{"compound": "AlB5N3As3", "space_group": "Amm2", "method": "GFN1-xTB (tight binding)", "remark": "doubtful: it relaxed to a cell whose proportions differ from the given one's by over 8%", "atomic volume [Å3/atom]": 12.5}
{"compound": "B2 BaS", "system": "at 3 gigapascals", "measured": "BaS (Fm-3m) at ambient pressure: volume 32.58 Å³/atom (diffraction)", "method": "HSE06", "atomic volume [Å3/atom]": 26.4}
{"compound": "CoPt4", "space_group": "I4/mmm", "method": "MACE-MPA-0 (machine-learned potential)", "atomic volume [Å3/atom]": 14.9}
{"compound": "C10H16N2O3Se4", "space_group": "C2/c", "system": "lattice fixed to that of C10H16N2O3S4", "method": "DD-r2SCANH", "theoretical minimum direct band gap [eV]": 4.392}